First-principles data

[r2SCAN] BaSrZr₂O₆ in Pmm2, +1.5% uniaxial strain along [001]: computed smallest direct gap = 4.228 eV
[HSE06@PBE] InGa₂AlS₆ in R3: computed smallest direct gap = 2.210 eV
[AM05] Cs4LiAgV2O8 in Cm, +3% uniaxial strain along [100], other dimensions held: computed smallest direct gap = 3.186 eV
[AM05] In₃Ga₂AlN₆ in Cm: computed smallest direct gap = 0.609 eV
[GW (G0W0 from PBE)] SnSi₅ in P3m1 (remark: doubtful: the step to a band edge, which was taken from another method's bands, may not hold here): computed smallest direct gap = 0.900 eV
[GW (G0W0 from PBE)] KLiBi₂O₆ in R32: computed smallest direct gap = 0.771 eV
[HSE06@PBE] HfZr₃O₈ in P4̄m2: computed smallest direct gap = 6.182 eV
[GW (G0W0 from PBE)] sphalerite ZnSe, +3% biaxial strain in the (111) plane: computed smallest direct gap = 1.719 eV [measured: unstrained ZnSe (zincblende, F-43m): band gap 2.71 eV (300 K)]
[HSE06@PBE] HgZnSSe in R3m, +3% biaxial strain in the (0001) plane: computed smallest direct gap = 1.005 eV
[RPBE] PbSnZr2O6 in P4/mmm: computed smallest direct gap = 2.101 eV
[PBE0] BaPbHf₂O₆ in P4/mmm, at 5 GPa: computed smallest direct gap = 5.572 eV
[HSE06@PBE] Cd₃ZnS₂Se₂ in Pm, -0.75% uniaxial strain along [010]: computed smallest direct gap = 1.420 eV
[HSE06@PBE] SiO₂ in Cc: computed smallest direct gap = 7.355 eV [measured: SiO2 (P42/mnm): optical gap 8.75 eV (single crystal, 290 K, optical absorption threshold)]
[PBEsol] Zr4SiO10 in R-3m, on the lattice of Zr4TiO10: computed smallest direct gap = 2.486 eV
[PBEsol] CaTiO₃ in R3m: computed smallest direct gap = 3.025 eV [measured: CaTiO3 (orthorhombic perovskite, Pnma): smallest direct gap 3.5 eV (Gamma-Gamma, approximate)]
[PBE0@PBE] WMoTe₄ in Pmma, +1% uniaxial strain along [001]: computed smallest direct gap = 1.941 eV